Computed values

## As1 Ba1 H1 Mg1 in P4/nmm, no. 129
DFT-LDA results
lowest zone-centre optic mode frequency (negative when imaginary): 81.54 cm⁻¹

## β-WP₂, (001)-plane biaxial strain: +2%
HISS results
V/N: 14.8 Å³ per atom
experiment: unstrained WP2 (Cmc21): volume 14.64 Å³/atom (diffraction)

## HfTi2C3 in P-3m1
DFT (PBEsol) results
elastic constant C33: 534.1 GPa
elastic constant C44: 140.1 GPa
Poisson's ratio from the Hill-averaged bulk and shear moduli: 0.329

## Hg3 Mo1 N4 in Pmn2₁, no. 31
optB86b-vdW results
hole eff. mass (directional harmonic avg.): 1.269 mₑ